First-principles data

## Ta in Im-3m
GGA-PBE results
volume: 18.2 Å³/atom
experimental value: volume 18.06 Å³/atom (diffraction)

## W2SSe3 in P-3m1, P-3m1 ordering, 20% unlike pairs
rev-vdW-DF2 results
volume: 20.2 Å³/atom

## PaN in P63/mmc
r²SCAN results
volume: 15.3 Å³/atom

## Hf4AlGa in P4/nbm
GGA-PBE results
volume: 20.2 Å³/atom